GaN [R3m]; PET-MAD-S 1.6 (machine-learned potential); mean atomic volume 11.4 Å³ per atom; vs measured: GaN (P63mc): volume 11.52 Å³/atom (diffraction)
Cd$_3$In$_2$GaP$_3$Se$_3$ [#8], +0.8% biaxial strain in the (010) plane; PET-OMat-S (machine-learned potential); lowest optical-branch frequency at the BZ center (negative for an imaginary mode) 45.12 cm-1
Mg$_2$CuAlSe$_4$ [#121]; DD-r2SCANH; calculated VBM–CBM gap 3.26 eV
GaAlB2Sb4 [Pmm2], +1% biaxial strain in the (001) plane; r2SCAN; lowest optical-branch frequency at the BZ center (negative for an imaginary mode) 70.23 cm-1